Calculated properties

We ran vdW-DF2 on monoclinic BiIn2SbSe4 (space group P2/m, No. 10) and found that its computed E_gap is 0.0 eV. We ran PET-MAD-S 1.6 (machine-learned potential) on monoclinic AlGa2InN2Sb2 (space group Pm, No. 6) and found that its cell volume per atom is 20 Å³ per atom. When Mo2Si (space group P-62m) is calculated with optB88-vdW, the computed E_gap is 0.0 eV. We ran PET-OMAD-S+D3(BJ) (machine-learned potential) on trigonal AlSiCN (space group P3m1, No. 156) (-1.5% biaxial strain in the (11-20) plane) and found that its average lattice thermal conductivity at 300 K is 329.9 W m⁻¹ K⁻¹, its phonon thermal conductivity κ_ph in the plane normal to c at 300 K is 368.4 W m⁻¹ K⁻¹, its lattice contribution to the c-axis thermal conductivity at 300 K is 253.0 W m⁻¹ K⁻¹ and its Tr(κ_L)/3 at 300 K with zero isotopic mass variance is 342.6 W m⁻¹ K⁻¹. When monoclinic Al4SrO7 (space group C2/c, No. 15) (+2% biaxial strain in the (001) plane, other dimensions held) is calculated with vdW-DF2, the computed direct gap E_g,dir is 3.610 eV. Experimentally, Al4SrO7 (C2/c) has an optical gap of 5.11 eV (powder, doped with 15% Dy3+, combustion synthesis, UV absorption). When tetragonal ordered Mg0.4Hg0.6Te (space group I-4m2, No. 119) is calculated with r²SCAN, the average electron effective mass is 0.07 m_e. When triclinic Au3Ag3Fr2S4 (space group P-1, No. 2) is calculated with r²SCAN, the cell volume per atom is 31 Å³ per atom. When orthorhombic CSi11 (space group Pmm2, No. 25) is calculated with PBEsol, the compression modulus is 101 GPa. We ran LDA on tetragonal Zn5PdNi (space group P4/mmm, No. 123) and found that its density of states within about 0.2 eV of the Fermi energy is 0.387 states/eV per atom. When orthorhombic Ni2S (space group Cmcm, No. 63) is calculated with r²SCAN+rVV10, the cell volume per atom is 14 Å³ per atom. We ran rev-vdW-DF2 on tetragonal ordered HfTe0.25Se0.75 (space group I4mm, No. 107) (remark: doubtful: it includes the strain energy of another functional's geometry) and found that its mixing enthalpy with respect to P4/nmm HfTe and P4/nmm HfSe is 6.880 meV atom⁻¹. We ran PBEsol on rhombohedral CuLaSe2 (space group R-3m, No. 166) and found that its cell volume per atom is 33 Å³ per atom. Experiment gives CuLaSe2 (P21/c) a volume of 23.06 Å³/atom (diffraction).